Simulation summary

According to DD-RSH-CAM, monoclinic BiKO2 (C2/c) has a theoretical band gap by DD-RSH-CAM of 3.55 eV. According to DD-RSH-CAM, stannite InZn2CuS4 has a theoretical band gap by DD-RSH-CAM of 2.74 eV. According to DD-RSH-CAM, chalcopyrite copper gallium ditelluride (I-42d) has a theoretical band gap by DD-RSH-CAM of 1.92 eV. In the lab, it shows a band gap of 1.18 eV (chalcopyrite). According to DD-RSH-CAM, B3 beryllium sulphide has a theoretical band gap by DD-RSH-CAM of 4.70 eV. As measured, it has a band gap of 5.5 eV. At the DD-RSH-CAM level, scheelite-type barium tungsten oxide (I41/a) shows a theoretical band gap by DD-RSH-CAM of 8.30 eV. According to DD-RSH-CAM, tetragonal Bi2Ba4O (I4mm) has a theoretical band gap by DD-RSH-CAM of 1.16 eV. According to DD-RSH-CAM, Mg3TeO6 (R-3) has a theoretical band gap by DD-RSH-CAM of 7.36 eV. At the DD-RSH-CAM level, monoclinic AlSrSiN3 (P21) shows a theoretical band gap by DD-RSH-CAM of 5.47 eV. According to DD-RSH-CAM, monoclinic SbB3O6 (C2) has a theoretical band gap by DD-RSH-CAM of 7.02 eV. According to DD-RSH-CAM, triclinic NbMgO4 (P-1) has a theoretical band gap by DD-RSH-CAM of 6.24 eV. According to DD-RSH-CAM, α-aluminium oxide (R-3c) has a theoretical band gap by DD-RSH-CAM of 10.12 eV. In the lab, it shows a band gap of 8.8 eV (α, direct). According to DD-RSH-CAM, monoclinic ErOHSe (P21/m) (remark: 4f levels left out) has a theoretical band gap by DD-RSH-CAM of 3.63 eV. At the DD-RSH-CAM level, orthorhombic magnesium silicon nitride (Pna21) shows a theoretical band gap by DD-RSH-CAM of 6.49 eV. In the lab, it shows a band gap of 5.6 eV (wurtzite-type superstructure, orthorhombic, powder, X-ray absorption and emission spectroscopy). At the DD-RSH-CAM level, orthorhombic ordered Sc0.5Al0.5N (Pmc21) shows a theoretical band gap by DD-RSH-CAM of 4.70 eV. At the DD-RSH-CAM level, MgZn4Te5 (P3m1) shows a theoretical band gap by DD-RSH-CAM of 2.71 eV. According to DD-RSH-CAM, InGa7N8 (Cm) has a theoretical band gap by DD-RSH-CAM of 3.11 eV.